When Al6GaBAs8 (space group P3m1, trigonal) is calculated with PBE+D3 (remark: doubtful: the gap is so narrow that the bands may be inverted), the hole effective mass (harmonic mean over directions) is 0.204 m_e. When the (010) surface of HfZrTiN3 (space group Imm2) (4.5 Å film) is calculated with GGA-PBEsol (remark: doubtful: it includes the strain energy of another functional's geometry), the surface energy σ is 1.67 J/m^2. When TaTi3 (space group Fm-3m, cubic) is calculated with GGA-PBEsol (remark: doubtful: it includes the strain energy of another functional's geometry), the ΔH_mix from the Im-3m end members Ta and Ti is 12.61 meV per atom. We ran GGA-PBEsol on the (0001) BaPb3 surface (space group R-3m, rhombohedral) (film thickness 14.3 Å) and found that its surface energy σ is 0.44 J/m^2. We ran WC on fcc gold and found that its volume per atom is 17.1 Å³/atom. In experiments on it, the volume is 16.88 Å³/atom (293 K, diffraction). When GaH3 (gallium trihydride) (space group Fd-3m, cubic) is calculated with PET-OMat-S (machine-learned potential), the heat of formation is 0.22 eV per atom. We ran GGA-PBEsol on the (11-20) TaNbCN surface (space group R3m, rhombohedral) (film thickness 4.7 Å) and found that its average nearest-neighbor distance is 2.130 Å, its slab thickness between the outermost nuclei is 3.177 Å and its shortest interatomic distance is 2.066 Å. We ran rev-vdW-DF2 on a 2D sheet of WMoSe4 (space group C2/m, monoclinic) (2 monolayers) and found that its ionization potential is 5.30 eV. We ran PET-MAD-S 1.6 (machine-learned potential) on the (010) Ti2SiGe surface (space group C2/m, monoclinic) (film thickness 5.5 Å) and found that its surface energy σ is 1.69 J/m^2. We ran HSE06@PBE on the (11-20) InAl2As3 surface (space group P3m1, trigonal) (film thickness 4.1 Å) and found that its computed electronic band gap is 2.55 eV. When a (001) film of MgO (about 8 Å thick) is calculated with HSE06@PBE, the computed direct gap Eg,dir is 5.162 eV. When a phosphorus-on-oxygen substitution (site 1 of 4) in ScAlTa2O8 (space group Imm2, orthorhombic) (1 out of 24) is calculated with mBJ, the total spin magnetic moment of the cell is 1 μB and the maximum site-projected spin moment is 0.390 μB. When the (11-20) Hf2NP surface (space group R-3m, rhombohedral) (film thickness 3.4 Å) is calculated with GGA-PBE, the electron work function is 3.62 eV. When a film with its surfaces parallel to the (110) planes of MnRh (approximately 8 Å thick, with Re on the outermost Mn sites) is calculated with LDA (VWN), the density of states N(E) averaged over approximately EF ± 0.2 eV is 1.337 states/eV per atom, the spin polarisation of the electronic states near the Fermi level is 12.74 % and the maximum site-projected spin moment is 2.542 μB. We ran PBE+D3(BJ) on a 2D sheet of ε-indium(II) selenide (space group P-6m2, hexagonal) (3 monolayers) and found that its ionization potential is 5.48 eV. We ran PBE+D3(BJ) on Cl substituting for S (next to 3 Mo) in TaMoS4 (space group P-6m2) (1 in 16) and found that its density of states N(E) averaged over approximately EF ± 0.4 eV is 0.436 states/eV per atom. When a (110) film of CdS (about 10 Å thick, with Se for the outermost S) is calculated with HSE06@PBE, the electron affinity χ is 4.03 eV. We ran PET-MAD-S 1.6+D3(BJ) (machine-learned potential) on the (11-20) anti-CdCl2-type cesium monoxide surface (film thickness 8.2 Å) and found that its surface energy σ is 0.32 J/m^2. When Sn3PbSe4 (space group Pm-3m, cubic) is calculated with r²SCAN, the volume per atom is 27.8 Å³/atom. When PdSe2 (palladium diselenide) (space group Pa-3, cubic) is calculated with GGA-PBE (remark: doubtful: it includes the strain energy of another functional's geometry), the heat of formation is -0.23 eV per atom. We ran rev-vdW-DF2 on a 2D sheet of HfZrSe2Te2 (space group P2/m, monoclinic) (1 layer thick) and found that its average nearest-neighbor distance is 2.745 Å, its thickness excluding van der Waals radii is 3.715 Å, its unit cell dimension a is 3.840 Å and its unit-cell parameter b is 6.633 Å. When fcc copper is calculated with DFT-LDA, the volume per atom is 10.9 Å³/atom. Measurements on Cu (Fm-3m) find a volume of 11.58 Å³/atom (diffraction). When a germanium-on-bismuth substitution (site 1 of 2) in ScBi2AlO6 (space group R3, rhombohedral) (1 out of 6) is calculated with GGA-PBE, the total spin magnetic moment of the cell is 0.999 μB and the maximum site-projected spin moment is 0.297 μB. When C15 HfFe2 (space group Fd-3m) is calculated with rev-vdW-DF2, the density of states N(E) averaged over approximately EF ± 0.4 eV is 0.875 states/eV per atom, the spin polarisation of the electronic states near the Fermi level is -10.26 % and the maximum site-projected spin moment is 1.825 μB.